Computed values

r²SCAN+D4 predicts that chalcopyrite copper gallium telluride has an average volume per atom of 27.0 Å³ per atom.
revPBE+D3 predicts that Y-124 (Y-124) has an average volume per atom of 13.5 Å³ per atom. In the lab, it shows a volume of 13.49 Å³/atom (295 K, diffraction).
TASK predicts that spinel zinc cobaltite (geometry optimized at the r²SCAN+U level) has a computed band gap of 1.58 eV. As measured, ZnCo2O4 (Fd-3m) has a band gap of 1.3 eV (film, x-ray photoemission and absorption with optical spectroscopy).
DFT (r2SCAN) gives chalcopyrite CuAlSe2 (I-42d) a computed band gap of 1.48 eV. In experiments on it, the band gap is 2.7 eV (chalcopyrite, direct).
HSEsol predicts that ZnSO4·7H2O (P212121) has an average volume per atom of 8.7 Å³ per atom.
HSE06+D3 predicts that lawrencite (FeCl2) (R-3m) (remark: D3 may have made this false) has an average volume per atom of 21.0 Å³ per atom. In the lab, FeCl2 (R-3m) shows a volume of 21.91 Å³/atom (diffraction).
r²SCAN0 predicts that KTP-type thallium titanyl phosphate has an average volume per atom of 13.7 Å³ per atom. In experiments on it, the volume is 13.72 Å³/atom (293 K, diffraction).
OFR2 predicts that HgCr2S4 (mercury chromium sulfide) (Fd-3m) has a lattice constant a of 10.222 Å. Measurements on it find a = 10.235 Å (spinel).
DFT (r2SCAN) gives wurtzite-stannite Li2CdGeS4 a cohesive energy per atom of 3.49 eV per atom.
r²SCAN0 gives GdVO4 (gadolinium vanadate) (I41/amd) an effective isotropic shear modulus μ of 51.6 GPa, an isotropic Young's modulus of 138 GPa, an isotropic Poisson's ratio of 0.336, a c11 of 253 GPa, a c12 of 45.3 GPa and a c13 of 88.7 GPa.
rVV10 predicts that InP (indium phosphide) has a formation enthalpy of -0.21 eV per atom. Measurements on it find a formation enthalpy of -75 kJ/mol (298 K, thermochemical tables).
B3LYP gives CsTmZnTe3 (cesium thulium zinc telluride) (Cmcm) (using the r2SCAN-rVV10 relaxed structure) (remark: 4f levels left out) a computed band gap of 2.52 eV.
HSEsol predicts that rutile cobalt fluoride has a formation enthalpy of -2.47 eV per atom. As measured, CoF2 (P42/mnm) has a formation enthalpy of -159 kcal/mol (single crystal, 298 K).
optB86b-vdW gives auricupride (Cu3Au) an average volume per atom of 13.2 Å³ per atom. In experiments on Cu3Au (Pm-3m), the volume is 13.08 Å³/atom (diffraction).
hybrid DFT (HSE06) gives Na2Te (sodium telluride) (Fm-3m) (using the r2SCAN-rVV10 relaxed structure) a computed band gap of 2.90 eV.
LC-ωPBE gives K2AgVS4 (potassium silver vanadium sulfide) (Fddd) (using the r2SCAN-rVV10 relaxed structure) a computed band gap of 7.02 eV.
r²SCANh predicts that C15b ZrNi5 has a θ_Debye of 494 K. In the lab, it shows a Debye temperature of 485 K (AuBe5 type).
DFT (LDA) gives LiF (lithium fluoride) a bulk modulus B of 87 GPa. Measurements on LiF (Fm-3m) find a bulk modulus of 69.9 GPa (4.2 K).
revTPSS gives Ba2SmInSe5 (barium samarium indium selenide) (Cmc21) (remark: 4f levels left out) a computed band gap of 1.22 eV.
DFT (r2SCAN) predicts that the Tm-Zn compound TmZn (Pm-3m) has a c33 of 108 GPa, a c44 of 56.6 GPa and a c66 of 56.6 GPa. In the lab, it shows a C44 of 52.2 GPa (300 K).
revPBE predicts that KSi2P3 (C2/c) has an average volume per atom of 23.8 Å³ per atom. When KSi2P3 (C2/c) is measured, the volume is 22.44 Å³/atom (296 K, diffraction).
DFT (r2SCAN) gives monoclinic lithium zirconate (C2/c) a formation enthalpy of -2.96 eV per atom. When Li2ZrO3 (C2/c) is measured, the formation enthalpy is -1760.2 kJ/mol, or -3.0405 eV/atom (298.15 K).
DFT (r2SCAN) predicts that Be3Mn4Si3O12S (P-43n) has a lattice constant a of 8.259 Å. When Be3Mn4Si3O12S (P-43n) is measured, a = 8.291 Å (helvite).
HSE06+D3 gives TaV2 Laves phase (Fd-3m) an average volume per atom of 14.1 Å³ per atom. As measured, TaV2 (Fd-3m) has a volume of 15.29 Å³/atom (diffraction).